How well do first-principles methods describe V3S4 (C2/m)?

Volume
- calculated, PET-OMat-S (machine-learned potential): 15.51 Å³/atom
- calculated, DFT-r2SCAN: 16.61 Å³/atom
- calculated, r²SCAN+U: 17.1 Å³/atom
- calculated, DFT-PBE: 15.46 Å³/atom
- calculated, BLYP: 16.9 Å³/atom
- calculated, DFT (LDA): 14.35 Å³/atom
- calculated, r²SCAN+rVV10: 16.36 Å³/atom
- calculated, MACE-MPA-0 (machine-learned potential): 15.32 Å³/atom
- calculated, DFT-PBEsol: 14.67 Å³/atom
- experiment: 15.62 Å³/atom (diffraction)